r2SCAN meta-GGA predicts that AgTaO3 (space group Pnma) has a calculated band gap of 2.32 eV. r2SCAN+rVV10 predicts that CsGaSe3 (space group R-3) has a calculated band gap of 1.94 eV. As measured, CsGaSe3 (monoclinic, one-dimensional chains with diselenide units, P21/c) has a band gap of 2.17 eV (powder, UV/vis diffuse reflectance). HSE06 hybrid DFT predicts that tetragonal Ca3SiO (space group I4_1/a, no. 88) has a calculated band gap of 0.29 eV. Measurements on Ca3SiO (Pnma) find a band gap of 0.87 eV (powder, diffuse reflectance). r2SCAN meta-GGA gives cubic Ti12(PO4)N12 (space group I-43m, no. 217) a calculated band gap of 0.00 eV.